First-principles data

HSE06 gives In₂Se₅ (101) in I4/m (Se termination above In, Se and Se, from the bulk band edges) an electron affinity of 4.09 eV.

r2SCAN gives a random alloy of Y5Ge2.25In0.75 in P63/mcm a volume of 26.2 Å³/atom.

r2SCAN predicts that alpha-potassium acid fluoride (112) (F termination above K₂H₂F₂) has a surface energy of 0.25 J/m2.

r2SCAN predicts that O₈Sr₃Ta₂ (001) in C2/c (a half layer of Sr termination above O) has a surface energy of 0.78 J/m2.

r2SCAN predicts that the (001) surface of WAs2 in C2/m (ending in As over W) has a surface energy of 1.18 J/m2.

r2SCAN+U gives BiMnO₅P in P2₁/c a formation energy of -2.18 eV/atom.

r2SCAN predicts that a random alloy of Sc0.625Mo0.375N in Fm-3m has a mean sizes of spin moments in atomic spheres (Mo) of 0.43 μB.

DD-RSH-CAM predicts that a Pd substitutional on Zr in tetragonal zirconium(IV) oxide has a transition level above valence band (+4/+3) of 1.32 eV, a transition level below conduction band (+4/+3) of 5.33 eV, a transition level above valence band (0/-1) of 2.78 eV, a transition level below conduction band (0/-1) of 3.88 eV, a transition level above valence band (-1/-2) of 2.85 eV and a transition level below conduction band (-1/-2) of 3.80 eV.

r2SCAN predicts that strontium tin oxide (011) in Imma (Sr termination above 2 O, from the bulk band edges) has an ionization energy of 5.14 eV. Measurements on SrSnO3 (Pnma) find an ionisation energy of 7.923 eV (film, 11 nm, in situ UPS).

PBE0 gives the Ta–Si complex (Ta_Hf–Si_Hf) in monoclinic hafnium(IV) oxide in P2₁/c (remark: some electrons of Si_Hf–Ta_Hf(-3) may be the host's own; some electrons of Si_Hf(-2) may be the host's own) a binding energy (positive if they attract) (Si_Hf(-2) + Ta_Hf(-1) → Si_Hf–Ta_Hf(-3)) of -0.18 eV.

r2SCAN predicts that CuMg₃RhY₃Zn (112̄0) in P6̄ (Mg termination above Y) has a work function of 3.17 eV.

r2SCAN+U predicts that double perovskite Ca₂CoO₆Re has a site moments (Co) of 2.57 μB and a site moments (Re) of -0.40 μB.